Simulation summary

## AgCu8 intermetallic in C2/m
DFT (PBEsol) results
volume: 11.9 Å³/atom

## RbK2OsO4 in I-4m2
DFT (PBEsol) results
volume: 18.3 Å³/atom

## ZnGa2Po3Te in Cm
r2SCAN meta-GGA results
volume: 32.7 Å³/atom

## Nb2WS5Se in Cm
rVV10 results
volume: 20.0 Å³/atom

## rubidium nickel sulfide (Rb2NiS2) in Immm
DFT (PBEsol) results
volume: 24.0 Å³/atom

## Sn4GeTe5 in R-3m
PET-MAD-S 1.6 (machine-learned potential) results
volume: 31.3 Å³/atom

## Pd2Al intermetallic in I4/mmm
PET-MAD-S 1.6 (machine-learned potential) results
volume: 14.4 Å³/atom

## In4AlP3As2 in I-4m2
DFT (PBEsol) results
remark: doubtful: it relaxed to a cell whose proportions differ from the given one's by over 8%
volume: 25.4 Å³/atom

## lanthanum lutetium oxide in P63/mmc
SevenNet-l3i5 (machine-learned potential) results
volume: 16.2 Å³/atom

## Zr3NiIrPdAl3 in P-6
r2SCAN meta-GGA results
volume: 17.0 Å³/atom

## sodium cadmium arsenide (NaCdAs) in Pnma
DFT (PBEsol) results
volume: 22.3 Å³/atom
lab value: volume 22.71 Å³/atom (diffraction)

## La2AgCu in Pmn21
SevenNet-0 (machine-learned potential) results
remark: doubtful: it relaxed to a cell whose proportions differ from the given one's by over 8%
volume: 27.2 Å³/atom

## Mn2Pt5Zn in Pbam
r2SCAN meta-GGA results
volume: 14.7 Å³/atom

## silver tin antimonide (AgSn2Sb) in R-3m
DFT (PBEsol) results
volume: 25.4 Å³/atom

## TiW5PtAl intermetallic in Pmm2
DFT (PBEsol) results
volume: 15.3 Å³/atom

## rubidium silver indium chloride (RbAgInCl6) in C2
DFT (PBEsol) results
volume: 30.6 Å³/atom